Co3Al2B2 in Cmmm by MACE-MPA-0 (machine-learned potential) → lowest optical phonon frequency at Γ (imaginary shown as negative) 105.6 cm^-1
Ni2InCuSn4 in P-3m1, on the lattice of Ni2PdCuSn4 by DFT-HSE06 → calculated band gap 0.00 eV
SrCuCrS3 in P21/m, spins up-up-down-down by vdW-DF2 → net spin moment 0.00 μB per atom
FeTe in P63/mmc by DFT-r2SCAN → average volume per atom 20.0 Å^3/atom; vs measured: volume = 17.67 Å³/atom (diffraction)
Mg2MoN3 in C2/c by DFT-HSE06 → calculated band gap 0.00 eV
Bi2Se3 (bismuth(III) selenide) in P31c, +1% biaxial strain in the (10-10) plane by DFT-r2SCAN (remark: doubtful) → harmonic mean of the directional hole effective masses 0.568 m0; vs measured: unstrained Bi2Se3 (R-3m): hole mass = 0.125 m_e
Zn2Hg2STe3 in P3m1 by Stillinger-Weber (force field) → Voigt–Reuss–Hill shear modulus 18.21 GPa, Young's modulus (Voigt–Reuss–Hill average) 48.85 GPa, elastic constant C11 73.43 GPa, elastic constant C12 39.15 GPa, elastic constant C13 38.25 GPa, elastic constant C33 85.24 GPa
cubic strontium stannate in Pm-3m, -1.5% biaxial strain in the (111) plane by SG4 → strain energy 5.915 meV/atom, average in-plane stress (σ_xx + σ_yy)/2 (tensile > 0) -4.540 GPa
FeIr2Ga3 in P4/mmm by DFT-HSE06 → lowest optical phonon frequency at Γ (imaginary shown as negative) 67.18 cm^-1
ZrCo5 in Cmmm by DFT-r2SCAN (remark: doubtful) → Voigt–Reuss–Hill shear modulus 71.68 GPa, Young's modulus (Voigt–Reuss–Hill average) 189.3 GPa, energy relative to the F-43m phase 92.42 meV/atom, Poisson's ratio (Voigt–Reuss–Hill average) 0.321, longitudinal sound speed in the polycrystalline material 5.611 km s⁻¹, v_t (polycrystal) 2.884 km s⁻¹
BaScB2O6 in R-3 by SevenNet-0 (machine-learned potential) (remark: without LO-TO splitting) → highest-frequency Γ mode without LO–TO splitting 1070 cm^-1
C4H12Ag2N4O8Pt in P21/c, at 1 GPa by rVV10 → calculated E_g^dir 0.937 eV
Ta3SiC in Cmcm by r2SCAN-L (remark: doubtful: it includes the strain energy of another functional's geometry) → formation energy -0.61 eV/atom
In6AlAs6P in R3m, -2% biaxial strain in the (0001) plane by DFT-HSE06 → calculated band gap 0.79 eV
Fe5PtZnNi3 in P4mm by DFT-PBEsol → formation energy -0.04 eV/atom
HfMnIrGe in F-43m, on the lattice of TiMnIrGe by DFT (LDA) → net spin moment 0.00 μB per atom
TaCu2In in P4/mmm by DFT-r2SCAN → average volume per atom 15.6 Å^3/atom
Ta2VSnSe8 in P3m1, -2% uniaxial strain along [11-20] by rev-vdW-DF2 → net spin moment 0.09 μB per atom
Li5PTe in P4/mmm by vdW-DF3-opt2 → harmonic mean of the directional hole effective masses 0.484 m0
LaScOS2 in P4/nmm by DFT-HSE06 → calculated band gap 1.11 eV
CoPtNi2 in P4/mmm by DFT-PBEsol → net spin moment 0.89 μB per atom
BaPbUCoO6 in P4/nmm by DFT-r2SCAN (remark: doubtful) → net spin moment 0.30 μB per atom
InGaAl8As4Sb6 in Pm by PET-MAD-S 1.6 (machine-learned potential) → average volume per atom 27.2 Å^3/atom
SrYF5 in C2/c by DFT-r2SCAN → harmonic mean of the directional hole effective masses 2.417 m0